Calculated properties

With DFT-HSE06, we obtain for CdZnCo2F8 (space group Cmmm) a largest magnitude of the magnetisation integrated over one Co-centred atomic sphere of 2.65 μB.

Calculations on grattarolaite (Fe3O3(PO4)) (space group R3m) with DFT-HSE06 yield a largest magnitude of the magnetisation integrated over one Fe-centred atomic sphere of 3.89 μB and a largest magnitude of the magnetisation integrated over one O-centred atomic sphere of 0.13 μB. As measured, Fe3O3(PO4) (R3m) has an ordered moment of 4.14 μB (rhombohedral, for Fe, neutron powder diffraction).

Calculations on LiFeGe2O6 (space group C2/c) with DFT-HSE06 yield a largest magnitude of the magnetisation integrated over one Fe-centred atomic sphere of 4.02 μB and a largest magnitude of the magnetisation integrated over one O-centred atomic sphere of 0.11 μB. Measurements on LiFeGe2O6 (P21/c) find an ordered moment of 4.48 μB (for Fe, at 1.5 K, by neutron diffraction).

With DFT-HSE06, we obtain for PbInCrF6 (space group P-31c) a largest magnitude of the magnetisation integrated over one Cr-centred atomic sphere of 2.44 μB.

Calculations on LiEuVF6 (space group C2/c) with DFT-HSE06 yield a largest magnitude of the magnetisation integrated over one Eu-centred atomic sphere of 6.65 μB and a largest magnitude of the magnetisation integrated over one V-centred atomic sphere of 1.66 μB.

Calculations on TlCuF5 (space group C2/c) with DFT-HSE06 yield a largest magnitude of the magnetisation integrated over one Cu-centred atomic sphere of 0.83 μB.

Calculations on FeZrF6 (space group P-1) with DFT-HSE06 yield a largest magnitude of the magnetisation integrated over one Fe-centred atomic sphere of 3.49 μB.

With DFT-HSE06, we obtain for Ba3MnTa4O15 (space group P4/mbm) a largest magnitude of the magnetisation integrated over one Mn-centred atomic sphere of 2.58 μB.

With DFT-HSE06, we obtain for FeIn3Ti2O10 (space group P21) a largest magnitude of the magnetisation integrated over one Fe-centred atomic sphere of 3.96 μB.

Calculations on Rb4SrMn3F12 (space group Im-3m) with DFT-HSE06 yield a largest magnitude of the magnetisation integrated over one Mn-centred atomic sphere of 4.19 μB.

Calculations on NiAlIrO6 (space group P-31c) with DFT-HSE06 yield a largest magnitude of the magnetisation integrated over one Ni-centred atomic sphere of 1.66 μB and a largest magnitude of the magnetisation integrated over one Ir-centred atomic sphere of 0.78 μB.

With DFT-HSE06, we obtain for Cs3K3CoF8 (space group C2/m) a largest magnitude of the magnetisation integrated over one Co-centred atomic sphere of 2.69 μB.

With DFT-HSE06, we obtain for SnNb2F11 (space group Ibam) a largest magnitude of the magnetisation integrated over one Nb-centred atomic sphere of 0.24 μB.

With DFT-HSE06, we obtain for MnHfF6 (space group C2/m) a largest magnitude of the magnetisation integrated over one Mn-centred atomic sphere of 4.24 μB.

With DFT-HSE06, we obtain for Mg3CoBr8 (space group R-3m) a largest magnitude of the magnetisation integrated over one Co-centred atomic sphere of 2.69 μB.

Calculations on elpasolite-type K2LiFeF6 (space group Fm-3m) with DFT-HSE06 yield a largest magnitude of the magnetisation integrated over one Fe-centred atomic sphere of 4.12 μB.

Calculations on Sr3Co2WO9 (space group C2/m) with DFT-HSE06 yield a largest magnitude of the magnetisation integrated over one Co-centred atomic sphere of 3.02 μB and a largest magnitude of the magnetisation integrated over one O-centred atomic sphere of 0.14 μB.

Calculations on Sr3VSi2O8 (space group P-3m1) with DFT-HSE06 yield a largest magnitude of the magnetisation integrated over one V-centred atomic sphere of 2.23 μB.

With DFT-HSE06, we obtain for Rb2NiO2 (space group I4/mmm) a largest magnitude of the magnetisation integrated over one Ni-centred atomic sphere of 1.42 μB and a largest magnitude of the magnetisation integrated over one O-centred atomic sphere of 0.26 μB.

Calculations on Zn2Cr2O7 (space group C2/c) with DFT-HSE06 yield a largest magnitude of the magnetisation integrated over one Cr-centred atomic sphere of 0.79 μB.

With DFT-HSE06, we obtain for Cs2Cu3F8 (space group C2/m) a largest magnitude of the magnetisation integrated over one Cu-centred atomic sphere of 0.83 μB.

With DFT-HSE06, we obtain for C14H26Cl8Cu2N4O2 (space group P-1) a largest magnitude of the magnetisation integrated over one Cu-centred atomic sphere of 0.71 μB.

Calculations on ScCrO4 (space group Fddd) with DFT-HSE06 yield a largest magnitude of the magnetisation integrated over one Cr-centred atomic sphere of 0.79 μB.

Calculations on Pa2TeS (space group R-3m) with DFT-HSE06 yield a largest magnitude of the magnetisation integrated over one Pa-centred atomic sphere of 0.86 μB.

With DFT-HSE06, we obtain for Cs2MgMnF6 (space group R3m) a largest magnitude of the magnetisation integrated over one Mn-centred atomic sphere of 4.31 μB.

Calculations on MoP5O15 (space group P21/m) with DFT-HSE06 yield a largest magnitude of the magnetisation integrated over one Mo-centred atomic sphere of 1.10 μB and a largest magnitude of the magnetisation integrated over one O-centred atomic sphere of 0.38 μB.

Calculations on CsSn2VBr8 (space group P-1) with DFT-HSE06 yield a largest magnitude of the magnetisation integrated over one V-centred atomic sphere of 1.84 μB.

Calculations on Mn3Fe2Sb(PO4)6 (space group P1) with DFT-HSE06 yield a largest magnitude of the magnetisation integrated over one Fe-centred atomic sphere of 3.47 μB and a largest magnitude of the magnetisation integrated over one Mn-centred atomic sphere of 3.31 μB.

With DFT-HSE06, we obtain for copper sulfate (CuSO4) (space group Pban) a largest magnitude of the magnetisation integrated over one Cu-centred atomic sphere of 0.78 μB. When CuSO4 (CuSO4 type, Pnma) is measured, the ordered moment is 0.8 μB (for Cu, neutron diffraction).

With DFT-HSE06, we obtain for Li2MnSnCl8 (space group P2/m) a largest magnitude of the magnetisation integrated over one Mn-centred atomic sphere of 4.43 μB.

Calculations on triclinic NaTiSi2O6 with DFT-HSE06 yield a largest magnitude of the magnetisation integrated over one Ti-centred atomic sphere of 0.69 μB.

With DFT-HSE06, we obtain for UW3O11 (space group Pmma) a largest magnitude of the magnetisation integrated over one U-centred atomic sphere of 0.81 μB.